Simulation summary

We ran DFT (PBEsol) on the (010) surface of Li4GeSiS6 in Cm (11.8 Å film) and found that its CBM depth below vacuum is 3.60 eV.

When the (110) facet of PdNiAu2 in P4/mmm (d_slab = 6.2 Å) is calculated with RPBE, the electron work function is 4.76 eV.

We ran DFT (PBEsol) on the (110) facet of MnCoPdNi in Pmm2 (d_slab = 8.5 Å) and found that its D(E) averaged from about 0.2 eV below to about 0.2 eV above E_F is 0.978 states/eV per atom, its DOS spin polarization near E_F is -52.57 % and its highest spin magnetic moment among all atomic sites is 3.744 μ_B.

When the (100) facet of ZrCuSiP in P4/nmm (d_slab = 3.6 Å) is calculated with DFT (PBEsol) (remark: doubtful), the D(E) averaged from about 0.2 eV below to about 0.2 eV above E_F is 0.368 states/eV per atom.

When Al-site Si in RuCuAl2 in P4/mmm (substituted fraction x = 1/16) is calculated with PET-MAD-S 1.6 (machine-learned potential), the ΔE_sub is 0.42 eV.

We ran SCAN on PtPdNi2SiGe3 in Pm (remark: doubtful: it includes the strain energy of another functional's geometry) and found that its E_mix (ref. PtPdNi2Si4 and PtPdNi2Ge4, both Pm) is 11.19 meV per atom.

Experimentally, Hg3Bi2S2Cl8 (C2/m) has a volume of 26.40 Å³/atom (293 K, diffraction). When Hg3Bi2S2Cl8 in C2/m is calculated with rVV10, the cell volume per atom is 27.4 A^3/atom.

When Y2Sc2In3N7 in Imm2 is calculated with HSEsol, the calculated electronic band gap is 2.22 eV.

We ran HSEsol on a two-dimensional structure of Sb4SSe2Te3 in Cm (2-layer) (remark: doubtful) and found that its CBM depth below vacuum is 4.25 eV.

We ran DFT (PBEsol) on the (100) surface of CaPd2As2 in I4/mmm (6.4 Å film) and found that its avg. NN distance r_NN is 2.572 Å, its height difference between the highest and lowest nuclei in the film is 4.723 Å and its minimum nearest-neighbour distance is 2.431 Å.

When the (100) facet of ordered K0.8Na0.2Cl in C2/m (d_slab = 6.4 Å) is calculated with DFT (PBE), the avg. NN distance r_NN is 2.865 Å, the height difference between the highest and lowest nuclei in the film is 4.558 Å and the minimum nearest-neighbour distance is 2.765 Å.

When the (010) facet of HfVSi4 in Amm2 (d_slab = 7.1 Å) is calculated with DFT (PBE), the avg. NN distance r_NN is 2.481 Å, the height difference between the highest and lowest nuclei in the film is 6.033 Å and the minimum nearest-neighbour distance is 2.365 Å.